Calculated properties

compound, symmetry, system, functional, remark, result, measured
CuPt-ordered InP0.5As0.5, -, "(0001) biaxial strain, ε = +1.5%", GFN1-xTB (tight binding), -, atomic volume 28 Å³/atom, -
PtSi, Pmmn, at 8 gigapascals, PBE, -, atomic volume 14 Å³/atom, PtSi (Pnma) at ambient pressure: volume = 14.79 Å³/atom (diffraction)
AlIn2N6Sc3, C2/m, -, PBE, doubtful, CBM effective mass 0.30 m₀, -
AgBrClNa, R3m, "(0001) biaxial strain, ε = +2%", PBE+D3, -, ΔE vs. the undeformed cell 2.006 meV/atom; average of the two in-plane principal stresses (tension taken as positive) 0.657 GPa, -
F3Mn3O4Sb, R3, -, r²SCAN, -, net magnetization 0.0 μ_B/atom, -
RbAgCl2, P-3m1, -, PW91, without LO-TO splitting, highest phonon wavenumber at q = 0 (without LO–TO splitting) 171 cm^-1, -
Pt2Si, I4/mmm, "+1.5% uniaxial strain along [001], other dimensions held", PBE, -, mean distance to the closest neighbouring atom 2.504 Å; shortest Si–neighbor distance in the first coordination shell 2.504 Å; distance from Si to its farthest first-shell neighbor 2.504 Å, -
Ba3O9SnTi2, Cmmm, "(010) biaxial strain, ε = +1.5%", PBEsol, -, distance from Ba to its farthest first-shell neighbor 2.900 Å; out-of-plane strain ε⊥ for the (010) orientation -0.869 %, -
BHfW, P3m1, -, PBEsol, -, lowest optical phonon frequency at Γ (imaginary shown as negative) 122.8 cm^-1, -
tetragonal perovskite O3SrZr, -, "(001) biaxial strain, ε = -2.4%", PBEsol, -, ΔE vs. the undeformed cell 15.51 meV/atom; average of the two in-plane principal stresses (tension taken as positive) -7.516 GPa, -
ordered PtGe0.5Si0.5, Pmc2_1, [100] axis strained uniaxially by +1.6%, rVV10, -, electronic DOS in a window of about ±0.2 eV centered on the Fermi energy 0.238 states/eV per atom, -
CsCuS2, Cmcm, -, PBEsol, -, calculated density 3.188 g/cm³; mean distance to the closest neighbouring atom 2.503 Å; a-axis lattice constant 6.078 Å; lattice parameter b 13.42 Å; lattice constant c 6.654 Å; ⟨d⟩ from the S site to its 2 NNs 2.188 Å, -